Calculated properties

BaPdSb [P6̄m2]
functional: DFT (r2SCAN)
density: 6.707 g/cm³
mean distance to the nearest neighbour: 2.979 Å
lattice constant a: 4.601 Å
lattice constant c: 4.937 Å
mean distance from the Sb site to its 3 nearest neighbours: 2.656 Å

BaSr2Bi2 [P-3m1]
functional: GLLB-SC
calculated smallest direct gap: 1.347 eV

Y₃Sc₂AlN₆ [P3m1]
functional: DFT (r2SCAN)
hole mass (harmonic mean over directions): 0.440 m_e

LiLa₂CuO₂S₂ [P4̄m2]
functional: HISS
calculated smallest direct gap: 3.811 eV

Cd₂Mg₃ZnO₆ [P1]
functional: DFT-PBEsol
lowest optical phonon at the zone centre (negative if imaginary): 73.85 cm⁻¹

MoWFe6Si4 [I4/mmm]
functional: hybrid DFT (HSE06)
volume: 10.8 Å³ per atom

MgCu₂In [Fm3̄m]
functional: DFT-PBEsol
elastic constant C44: 74.37 GPa
Poisson's ratio (Hill average): 0.319

MgSnTe₂ [R3̄m]
functional: PET-OMAD-S (machine-learned potential)
lowest optical phonon at the zone centre (negative if imaginary): 47.06 cm⁻¹

BeCd₄Se₃Te₂ [Imm2]
functional: DFT-PBEsol
mean electron effective mass: 0.08 electron masses

Al₂B₃N₅ [I4̄m2], pressurized to 2.5 GPa
functional: DFT-PBEsol
lowest optical phonon at the zone centre (negative if imaginary): 206.2 cm⁻¹

Na₅LiO₆ [Cm]
functional: DFT (LDA)
remark: doubtful: it includes the strain energy of another functional's geometry
energy of mixing from LiO and NaO in the C2/m structure: 15.54 meV/atom

In₅P₂AsBi₂ [R3m]
functional: HISS
volume: 30.3 Å³ per atom

Al2Se5 [I4/m], -2% uniaxial strain along [100]
functional: rMGGAC
calculated band gap: 2.20 eV

Ga2O3 [Pbcn], -1% uniaxial strain along [001]
functional: hybrid DFT (HSE06)
volume: 9.3 Å³ per atom
experimental value: unstrained Ga2O3 (C2/m): volume 10.44 Å³/atom (273 K, diffraction)

CdI2-type silicon(IV) sulfide
functional: r2SCAN+D3(BJ)
calculated band gap: 1.73 eV

PbSn5Se6 [C2/m]
functional: DFT-PBEsol
remark: without LO-TO splitting
highest zone-center phonon frequency: 143 cm⁻¹